| Formula | Space group | Case | Method | Remark | Result | experimental value |
|---|---|---|---|---|---|---|
| ordered Hg$_{0.5}$Zn$_{0.5}$Se$_{0.5}$Te$_{0.5}$ | R3m | - | MACE-MPA-0 (machine-learned potential) | - | lowest optical phonon at the zone centre (negative if imaginary) 27.82 cm⁻¹ | - |
| Ti$_3$VO$_8$ | C2/m | - | GGA-PBE | - | largest spin moment on one atom 0.871 μB | - |
| ordered Mg$_{0.25}$Zn$_{0.75}$S | P3m1 | under biaxial strain of +2% in the (0001) plane | MS2 | - | calculated smallest direct gap 2.710 eV | Mg0.25Zn0.75S (alloy, P63mc): band gap = 3.95 eV (film, 300 K, optical transmission) |
| TiS2 | P-3m1 | +2.4% biaxial strain in the (0001) plane | LDA | without LO-TO splitting | highest zone-center phonon frequency 372 cm⁻¹ | - |